DFT results

[r2SCAN+rVV10] Sc₃Co₂In₄ (P-6) (remark: the magnetic order is undecided): net magnetic moment = 0.1 μB/atom
[r2SCAN+U] CaFe₂O₄ (Fd-3m): bulk modulus = 157 GPa; vs lab value: CaFe2O4 (Pnma): bulk modulus = 181 GPa (synchrotron powder diffraction in a diamond anvil cell)